DFT results

1. KNOF2 in Pnma: HSE06 computed smallest valence-to-conduction band gap at the same k-point 5.096 eV
2. SrAu2Cu in R-3m, (10-10) surface, 7.7 Å film: PBEsol work function 3.60 eV
3. alpha-cristobalite GeO2 in P4_12_12, (100) surface, 7.5 Å film: PBEsol+D3(BJ) valence band maximum below the vacuum level 7.41 eV
4. orthorhombic AgAlO2: r2SCAN computed largest spacing between adjacent energy levels near the Fermi level 1.248 eV, computed energy gap between occupied and unoccupied states 1.248 eV [measured: band gap 2.83 eV]
5. Zr5Te2S2 in C2/m: SCAN+rVV10 density of electronic states g(E) within roughly 0.4 eV on either side of the Fermi level 0.598 states/eV per atom
6. Zn8SeTe7 in P3m1, neutral missing zinc atom (VZn) (site 3 of 8), 48-atom cell, from the pure elements: N12 (remark: doubtful: it includes the strain energy of another functional's geometry) formation energy 2.49 eV
7. La2YO3 in P-3m1: PBEsol bulk modulus B0 143 GPa
8. ScMnGe in P4/nmm, (100) surface, 9.5 Å film: LDA (remark: doubtful: it includes the strain energy of another functional's geometry) specific surface energy 2.06 J/m^2
9. Y3CuAl3Si2 in P31m: LDA density of electronic states g(E) within roughly 0.4 eV on either side of the Fermi level 0.420 states/eV per atom
10. Ni3Sn-type La3Al in P6_3/mmc, (0001) surface, 13.4 Å film: HSE06 work function 3.14 eV
11. AgCd2AlO4 in I-42m, (100) surface, 7.6 Å film: HSE06 EA 5.83 eV
12. LaInF6 in Fm-3m, oxygen atom occupying a fluorine lattice site (OF), 1 in 24: PBEsol substitutional energy 4.17 eV
13. CuAgZnSiS4 in I-4: PET-MAD-S 1.6+D3(BJ) (machine-learned potential) volume per atom 18.9 Å3/atom
14. MnGe2 in I4/mcm, (101) surface, 13.2 Å film: MACE-MPA-0 (machine-learned potential) specific surface energy 0.83 J/m^2
15. Mg2Ge2PAs3 in C2: HSE06 shear modulus (VRH average) 31.34 GPa, polycrystalline Young's modulus (Hill) 80.74 GPa, ν (Hill average) 0.288, polycrystalline longitudinal sound velocity 5.193 km/s, transverse sound velocity vt of the polycrystalline aggregate 2.833 km/s, Debye characteristic temperature from elastic data 326.6 K
16. Zr4RuPd in P4/mmm, neutral missing palladium atom (VPd), 24-atom cell, from the pure elements: PBEsol formation energy 2.34 eV
17. ScTaRuFe in F-43m, (110) surface, 8.7 Å film: r2SCAN-L work function 4.24 eV
18. Cd3HgSe2Te2 in Amm2, neutral interstitial oxygen (O_i), 32-atom cell, from the pure elements: PBEsol formation energy -0.25 eV
19. ZnSb2 in P2_1/c: HSE06 computed smallest valence-to-conduction band gap at the same k-point 0.878 eV
20. B4CO4 in I-4, (110) surface, 8.1 Å film: LDA valence band maximum below the vacuum level 7.20 eV
21. AuAg4Sn, thin (010)-oriented layer, about 9 Å thick (on the ordered crystal's own axes): PBEsol unit-cell parameter a 4.692 Å, lattice constant b 14.79 Å, average distance from each atom to its closest neighbor 2.783 Å, out-of-plane distance between the outermost atoms 7.844 Å
22. CsIn3 in F222, neutral missing cesium atom (VCs) (16-fold site), 24-atom cell, In-rich: PBEsol formation energy 0.54 eV
23. Sn5S6Se4 in P-3m1: TASK computed largest spacing between adjacent energy levels near the Fermi level 1.181 eV, computed energy gap between occupied and unoccupied states 1.181 eV [measured: SnS1.2Se0.8 (alloy, P-3m1): band gap 1.71 eV (300 K, piezoreflectance)]
24. Na3Sr3Sb2Bi in P-62m: HSEsol+SOC computed band gap 0.85 eV
25. Pd2Zn3 in R-3m, mercury atom occupying a zinc lattice site (HgZn) (next to 6 Pd and 8 Zn), 1 in 21: r2SCAN substitutional energy 1.00 eV
26. CuNbO3 in P-1: BEEF-vdW computed smallest valence-to-conduction band gap at the same k-point 1.425 eV [measured: CuNbO3 (C2/m): smallest direct gap 2.09 eV (powder, diffuse reflectance)]
27. KFeAgF6 in C2: r2SCAN+rVV10 highest spin moment of any atom 4.068 μ_B
28. TaFeAs in Pnma, V substituting for Ta, 1 in 8: LDA (remark: doubtful: it includes the strain energy of another functional's geometry) substitutional energy 0.18 eV
29. Pt2Pd7 in P-62m: vdW-DF-cx density of electronic states g(E) within roughly 0.2 eV on either side of the Fermi level 2.074 states/eV per atom
30. SrRuIrSi2 in I-4m2, (100) surface, 10.4 Å film: LDA density of electronic states g(E) within roughly 0.2 eV on either side of the Fermi level 0.541 states/eV per atom
31. Li9NS3 in Pm-3m, cadmium atom occupying a lithium lattice site (CdLi) (8-fold site), 1 in 36: HISS computed largest spacing between adjacent energy levels near the Fermi level 2.731 eV, computed energy gap between occupied and unoccupied states 1.050 eV, total spin moment per cell 1 μ_B, highest spin moment of any atom 0.106 μ_B
32. CdZnTe2 in Cm: r2SCAN computed largest spacing between adjacent energy levels near the Fermi level 1.226 eV, computed energy gap between occupied and unoccupied states 1.226 eV